At the hybrid DFT (HSE06) level, Zn₂Sn₂As₃P in C2 shows a calculated minimum direct energy gap of 0.98 eV and a calculated band gap with SOC of 0.89 eV. At the hybrid DFT (HSE06) level, PSe in P2₁/c shows a calculated minimum direct energy gap of 2.97 eV and a calculated band gap with SOC of 2.89 eV. At the hybrid DFT (HSE06) level, Na₅TlF₈ in I4̄ shows a calculated minimum direct energy gap of 5.36 eV. According to hybrid DFT (HSE06), CaSiO3 in P21/c has a calculated minimum direct energy gap of 6.75 eV. At the HSEsol level, ZnSnSb₂ in I4̄2d shows a calculated minimum direct energy gap of 0.59 eV, a D_calc of 5.80 g/cm^3 and a signed distance to the hull of all other phases (positive above) of -36 meV atom⁻¹. Experimentally, it has a band gap of 0.4 eV and a density of 5.752 g/cm³ (chalcopyrite, X-ray). At the hybrid DFT (HSE06) level, Cs₂AgF₄ in Cmce shows a calculated minimum direct energy gap of 2.88 eV. According to hybrid DFT (HSE06), ZnGaPS in R3m has a calculated minimum direct energy gap of 2.90 eV and a calculated band gap with SOC of 2.75 eV. At the hybrid DFT (HSE06) level, CaB₂C₂ in I4/mcm shows a calculated minimum direct energy gap of 1.68 eV. At the hybrid DFT (HSE06) level, YS₂ in C2/m shows a calculated minimum direct energy gap of 3.13 eV and a calculated band gap with SOC of 2.85 eV. At the hybrid DFT (HSE06) level, BiSb₃S₆ in P2₁/m shows a calculated minimum direct energy gap of 1.51 eV and a calculated band gap with SOC of 1.24 eV. According to r²SCANh, Ca₃LaP₃ in R3c has a calculated minimum direct energy gap of 2.02 eV, a calculated band gap with SOC of 1.46 eV, a D_calc of 3.37 g/cm^3 and a signed distance to the hull of all other phases (positive above) of 6 meV atom⁻¹. At the r²SCAN+rVV10 level, Tl3TaTe4 in I-43m shows a calculated minimum direct energy gap of 1.74 eV. According to hybrid DFT (HSE06), Sr₂ScRuO₆ in C2/m has a calculated minimum direct energy gap of 2.27 eV. At the r²SCANh level, Cd₄Te₃Se in Pmm2 shows a calculated minimum direct energy gap of 1.48 eV, a calculated band gap with SOC of 1.25 eV, a D_calc of 5.67 g/cm^3 and a signed distance to the hull of all other phases (positive above) of 10 meV atom⁻¹. At the hybrid DFT (HSE06) level, AgBiBr₄ in P2/m shows a calculated minimum direct energy gap of 2.48 eV. According to r²SCAN+rVV10, MgSbF₅ in C2/c has a calculated minimum direct energy gap of 4.94 eV.